Simulation summary

Q: What does PBE+D3 give for CuAu-ordered Ga2AsP?
A: The Voigt–Reuss–Hill shear modulus is 44.33 GPa, the VRH Young's modulus is 109.9 GPa, the E_mix (ref. GaAs and GaP, both F-43m) is 7.639 meV per atom, the Poisson's ratio (Voigt–Reuss–Hill average) is 0.240, the polycrystalline longitudinal sound velocity is 5.311 km s⁻¹ and the vt (polycrystal) is 3.107 km s⁻¹.

Task: estimate the GGA-PBE result for the (001) surface of Ni2Ge (space group Pnma) (10.9 Å film).
Answer: γ_surf 1.5 J/m^2

Q: What does GGA-PBEsol give for the (11-20) facet of Ag1 Cl2 Li1 (space group R-3m, rhombohedral) (3.7 Å film)?
A: The electron affinity (EA) is 3.2 eV.

Q: What does GGA-PBEsol give for the (100) facet of beta-tin-type indium antimonide (space group I-4m2, tetragonal) (8.7 Å film)?
A: The near-Fermi-level density of states (DOS, window half-width ≈ 0.2 eV) is 0.393 states/eV per atom.

Task: estimate the MACE-MPA-0 (machine-learned potential) result for the (0001) facet of Ga1 In1 O3 (space group R-3, rhombohedral) (9.4 Å film).
Answer: γ_surf 1.2 J/m^2

Task: estimate the HSE06@PBE result for 1T-SnSe2 (space group P-3m1).
Answer: calculated electronic band gap 0.9 eV
Experimentally, SnSe2 (P-3m1) has a band gap of 1.0 eV (1T layered hexagonal (trigonal), optical absorption).

Task: estimate the PBE+D3(BJ) result for a nanosheet of Pt3 Se4 Te2 (space group P3m1, trigonal) (1 layer).
Answer: near-Fermi-level density of states (DOS, window half-width ≈ 0.2 eV) 0.277 states/eV per atom

Q: What does HSE give for Mo1 Se1 Te3 W1 (space group P3m1, trigonal)?
A: The calculated maximum bandgap in the neighbourhood of the Fermi energy is 1.080 eV and the calculated gap between the highest occupied and lowest unoccupied levels is 1.080 eV.

Task: estimate the GGA-PBEsol result for the (001) facet of E-phase TiNiSi (3.5 Å film).
Answer: workfunction 3.9 eV

Task: estimate the HSE result for Mn_Cr in rhombohedral chromium(III) chloride (1 in 8) (remark: doubtful).
Answer: calculated maximum bandgap in the neighbourhood of the Fermi energy 1.454 eV
Measurements on undoped CrCl3 (R-3) find an optical gap of 1.76 eV (single crystal, low-temperature absorbance).

Task: estimate the LDA result for Co1 Fe1 Ti2 (space group P4/mmm, tetragonal).
Answer: net magnetization 0.0 μ_B/atom

Q: What does GGA-PBEsol give for In substituting for Ga in ThGa2 (space group I41/amd) (under +1.6% of biaxial strain in the (001) plane, 5% In)?
A: The lattice constant a is 4.278 angstrom, the c lattice constant is 14.53 angstrom, the average nearest-neighbor distance at the 3-coordinate dopant site is 2.543 angstrom and the atomic volume change ΔΩ/Ω0 is 0.676 %.

Task: estimate the PET-OMAD-S (machine-learned potential) result for the (010) facet of Nb1 P2 Ta1 (space group Pc, monoclinic) (9.4 Å film).
Answer: γ_surf 2.4 J/m^2

Task: estimate the revPBE result for AlGaP2 (space group P-4m2).
Answer: E_mix (ref. GaP and AlP, both F-43m) 2.126 meV per atom

Q: What does PBE0 give for P_S (site 3 of 7) in Mg8 S7 Se1 (space group P3m1, trigonal) (4.76% P)?
A: The calculated maximum bandgap in the neighbourhood of the Fermi energy is 3.058 eV, the calculated gap between the highest occupied and lowest unoccupied levels is 0.000 eV, the net μ_spin per cell is 1 Bohr magnetons and the maximum atom-resolved spin moment is 0.320 Bohr magnetons.

Q: What does MACE-MPA-0 (machine-learned potential) give for TaWGe2Si2 (space group Cm)?
A: The incompressibility is 190 GPa.